DFT results

Q: What does r²SCAN give for Cr2 Nb1 (P6_3/mmc)?
A: The bulk modulus B is 235 GPa.
As measured, Cr2 Nb1 (Fd-3m) has a bulk modulus of 229.4 GPa (experiment quoted from Chu et al. 1995).

Task: estimate the r²SCAN result for La5O2NS4 (C2/m).
Answer: bulk modulus B 82 GPa